Simulation summary

CoNiGeSi (space group P21/m), (010) surface, 9.8 Å film by MACE-MPA-0 (machine-learned potential) => surface formation energy 1.69 J m⁻²
wurtzite InN (space group P63mc) by r2SCAN+D3(BJ)-ATM => volume per atom 15.5 Å3/atom [observed: volume = 15.39 Å³/atom (diffraction)]
C3 Ge3 Si8 Sn2 (space group No. 156) by DFT-PBE (remark: doubtful: the cell and its end members may not have kept one structure) => mixing energy relative to Si4Ge3Sn and Si4C3Sn in the P3m1 structure 132.3 meV per atom
Cs1 Y1, thin film exposing the (10-10) face, about 8 Å thick, with Rb for the outermost Cs by DFT (LDA) => electronic DOS in a window of about ±0.2 eV centered on the Fermi energy 1.676 states/eV per atom
Ta (space group Pm-3n), (001) surface, 5.9 Å film by revPBE => electronic DOS in a window of about ±0.2 eV centered on the Fermi energy 1.727 states/eV per atom
rock-salt TiN (space group Fm-3m), (001) surface, 8.5 Å film by PBE+rVV10L => E_vac − E_F 2.89 eV [observed: TiN (Fm-3m): work function = 3.9 eV (device electrode)]
CrB-type zirconium monosilicide(010) surface, 14.9 Å film by DFT-PBEsol => theoretical band gap 0.00 eV [observed: bulk ZrSi (B27, Pnma): band gap = 0 eV (metallic, no gap)]
ordered Sn0.5Ge2.5N4 (space group No. 6), neutral Ge vacancy defect (Vac(Ge)) (site 4 of 5), 28-atom cell by DFT-PBEsol (remark: doubtful) => theoretical widest band gap in the vicinity of the Fermi level 0.764 eV
Al1 As3 Ga5 P3 (space group No. 1), neutral Al antisite on the P site (Al(P)) (site 3 of 3), 36-atom cell, from the pure elements by RPBE (remark: doubtful: it includes the strain energy of another functional's geometry) => formation energy 3.12 eV
ReCrO6 (space group P4/mmm) by DFT-PBEsol (remark: doubtful) => volume per atom 12.4 Å3/atom
Co1 Cu1 (space group No. 187) by MEAM (force field) => elastic stiffness c44 52.08 GPa, Poisson's ratio (Hill) 0.354, longitudinal wave velocity of the polycrystalline aggregate 5.673 km s⁻¹, transverse acoustic velocity v_T in polycrystalline form 2.695 km s⁻¹, Debye temperature Θ_D from the average sound velocity 398.6 K
niobium monoxide (NbO) (space group No. 221), (110) surface, 13.8 Å film by DFT-PBE (remark: doubtful: it includes the strain energy of another functional's geometry) => surface formation energy 2.06 J m⁻²
beta-zirconium nitride chloride, two-dimensional (2D) nanosheet, 2 layers by r2SCAN+D3(BJ) => energy of cleavage 0.28 J m⁻²
ordered Zr0.5Ti0.5N (space group No. 166) by DFT-PBE => electronic DOS in a window of about ±0.2 eV centered on the Fermi energy 0.384 states/eV per atom
hP12-tungsten diboride, substitutional Cr on the W site (Cr(W)), 1 in 16 by DFT-r2SCAN => electronic DOS in a window of about ±0.4 eV centered on the Fermi energy 0.271 states/eV per atom
epsilon-indium monoselenide, neutral Se vacancy defect (Vac(Se)) (site 1 of 2), 32-atom cell, Se-rich by PBE+D3(BJ) => formation energy 2.39 eV
GaAl3B2N6 (space group Cm), neutral N vacancy (site 6 of 6), 36-atom cell by DFT-PBE => net spin magnetisation per cell 1 μ_B, largest single-site spin moment (m_max) 0.086 μ_B
SnGe (space group F-43m), (110) surface, 11.0 Å film, hydrogen-capped by DFT-PBEsol => ionization potential 4.45 eV
Mo2 N4 Ta1 W1 (space group No. 187) by DFT-r2SCAN => lattice parameter a 2.868 Å, lattice parameter c 11.49 Å
rock-salt tantalum carbide(001) surface (space group No. 225), 9.0 Å film by DFT (LDA) => surface formation energy 2.10 J m⁻² [observed: TaC (phase not stated): mean surface energy = 1.29 J/m² (1373 K)]
SnSi3C2Ge2 (space group P3m1), Ga substituting for Sn, 1 in 4 by DFT (LDA) => electronic DOS in a window of about ±0.4 eV centered on the Fermi energy 0.111 states/eV per atom
selenium (Se) (space group No. 152) by DFT-HSE06 => theoretical widest band gap in the vicinity of the Fermi level 1.145 eV, theoretical ε(lowest unoccupied) − ε(highest occupied) 1.145 eV [observed: band gap = 1.74 eV]
ordered Mg0.5Zn0.5Se (space group No. 115) by mBJ => orientationally averaged effective hole mass (harmonic average) 0.545 m_e
ZnO, (110) film, about 10 Å thick by HSE06@PBE => ionization potential 7.50 eV
BaCuP (space group P63/mmc) by PW91 => electronic DOS in a window of about ±0.4 eV centered on the Fermi energy 0.204 states/eV per atom
InGaSe2 (space group R3m), Br substituting for Se (next to 3 Ga), under +2% of biaxial strain in the (0001) plane (on the ordered crystal's own axes), 1 in 14 by PBE+D4 (remark: doubtful: it includes the strain energy of another functional's geometry) => substitution energy E_sub 0.62 eV
W2MoReS8 (space group Pm), sheet, 2 layers by r2SCAN+D3(BJ) => energy of cleavage 0.47 J m⁻²
InGaSeTe (space group R3m), sheet, 2 layers by r2SCAN+rVV10 => orientationally averaged effective hole mass (harmonic average) 0.246 m_e
Cd3SSeTe (space group Cm), (010) surface, 4.3 Å film by DFT-PBEsol => ⟨d_NN⟩ 2.528 Å, film thickness (nucleus to nucleus) 3.197 Å, separation of the closest pair of atoms 2.452 Å
niobium gallium carbide MAX phase, neutral C vacancy defect (Vac(C)), 32-atom cell by DFT-PBEsol => electronic DOS in a window of about ±0.4 eV centered on the Fermi energy 0.471 states/eV per atom
antiperovskite Na3OCl by DFT-PBEsol => lattice parameter a 4.482 Å, ρ 2.221 g cm⁻³, ⟨d_NN⟩ 2.427 Å, average distance between Cl and its 12 nearest neighbours 3.169 Å [observed: a = 4.5 Å]
orthorhombic lithium thiogallate(100) surface, 9.8 Å film by DFT (LDA) => ionization potential 6.25 eV